DFT results

## Pb3SiCl2 [C2/m, #12]
DFT (LDA) results
atomic volume: 27.7 Å^3/atom

## InVO4 [Cmcm]
DFT (r2SCAN) results
density ρ: 4.673 g/cm^3
avg. NN distance rNN: 1.781 angstrom
cell length a: 5.756 angstrom
unit cell dimension b: 8.518 angstrom
cell length c: 6.661 angstrom
mean distance d_avg of the 6 nearest atoms from the In site: 2.169 angstrom
observed: a = 5.758, b = 8.53, c = 6.587 Å (powder X-ray diffraction, on the paper's own axes); InVO4 (phase not stated): density = 4.61 g/cm³ (crystalline phase)

## Cs2NaAlBr6 [Fm-3m]
DFT (PBEsol) results
min. optical phonon freq. at Γ (imag. as negative): 20.87 cm^-1
average high-frequency dielectric constant: 3.341
isotropically averaged refractive index n(λ → ∞): 1.828
linear birefringence (e-ray index minus o-ray index): 0.000

## Ti3Ir [Cmcm, #63]
vdW-DF results
mean density of states in a window of roughly ±0.2 eV centred on EF: 1.006 states/eV per atom